DFT results

GdHf16V(CN2)9N18 [Cm, no. 8]; DFT-r2SCAN; atomic volume 12 Å³/atom
Ni-Ir-Ga compound NiIrGa2 [P21, no. 4]; r2SCAN+rVV10; atomic volume 13 Å³/atom
lanthanum copper phosphide LaCu4P2 [R-3m, no. 166]; DFT (LDA); atomic volume 14 Å³/atom
CeZr3C2N2 [P63mc, no. 186]; DFT-r2SCAN; atomic volume 13 Å³/atom
Pt-Ga compound PtGa [P4/mmm, no. 123]; DFT-r2SCAN; atomic volume 15 Å³/atom
titanium platinum antimonide Ti3Pt4Sb4 [I-42m, no. 121]; r2SCAN+rVV10; atomic volume 21 Å³/atom
rhodium indium hydride Rh2InH2 [I4/mmm, no. 139]; r2SCAN+rVV10; atomic volume 10 Å³/atom
barium beryllium silicide BaBeSi [P63/mmc, no. 194]; r2SCAN+rVV10; atomic volume 24 Å³/atom
titanium indium boride TiInB [P-6m2, no. 187]; DFT-PBEsol; atomic volume 15 Å³/atom
HgGeF6 [R-3]; DFT-r2SCAN; atomic volume 13 Å³/atom
nickel gallium silicide Ni2GaSi [P-6m2, no. 187]; DFT-r2SCAN; atomic volume 13 Å³/atom
aluminum monoselenide (AlSe) [R3m, no. 160]; r2SCAN+rVV10; atomic volume 25 Å³/atom
K23In(CN2)12 [P1, no. 1]; B3LYP; atomic volume 19 Å³/atom
barium platinum aluminum silicide BaPtAl4Si2 [P4/mmm, no. 123]; DFT-r2SCAN; atomic volume 19 Å³/atom
magnesium aluminum titanium oxide Mg11Al6Ti6O32 [R-3m, no. 166]; DFT-HSE06; atomic volume 10 Å³/atom
Sr2GeSi7O18 [P1, no. 1]; DFT-r2SCAN; atomic volume 14 Å³/atom
Al3SbTe2Se [Pc, no. 7]; r2SCAN+rVV10; atomic volume 30 Å³/atom
Ba3Nb8H2O11 [I4/mmm]; DFT-r2SCAN; atomic volume 14 Å³/atom
rubidium nickel vanadium oxide RbNiVO4 [R-3, no. 148]; r2SCAN+U; atomic volume 16 Å³/atom
Ir3Sn7 [Im-3m]; DFT-r2SCAN; atomic volume 21 Å³/atom [lab value: volume 20.45 Å³/atom (diffraction)]
Ca4GeSiO8 [P21/m]; r2SCAN+rVV10; atomic volume 14 Å³/atom
IrSiTe [Fdd2]; r2SCAN+rVV10; atomic volume 19 Å³/atom
Al2Si2O7 [Pnma, no. 62]; DFT-r2SCAN; atomic volume 14 Å³/atom
neodymium oxyselenide (Nd2O2Se) [P-3m1, no. 164], no spin; DFT-r2SCAN; atomic volume 20 Å³/atom [lab value: Nd2O2Se (P-3m1): volume 19.12 Å³/atom (diffraction)]
Os-Al compound OsAl6 [Cmcm, no. 63]; DFT-r2SCAN; atomic volume 16 Å³/atom
In2Se2S [I41md, no. 109]; r2SCAN+rVV10; atomic volume 33 Å³/atom
cesium cobalt germanide CsCo6Ge8 [P6/mmm, no. 191]; DFT-r2SCAN; atomic volume 18 Å³/atom
barium lanthanum antimonide Ba3LaSb2 [Immm, no. 71]; r2SCAN+rVV10; atomic volume 40 Å³/atom
cadmium beryllium selenide CdBe3Se4 [Pmn21, no. 31]; r2SCAN+rVV10; atomic volume 19 Å³/atom
lithium cadmium aluminum fluoride LiCdAlF6 [P6322, no. 182]; r2SCAN+rVV10; atomic volume 11 Å³/atom
HgZnSeS [R3m]; DFT-r2SCAN; atomic volume 24 Å³/atom
Fe-Pt compound Fe5Pt3 [P4/mmm, no. 123]; DFT-r2SCAN; atomic volume 13 Å³/atom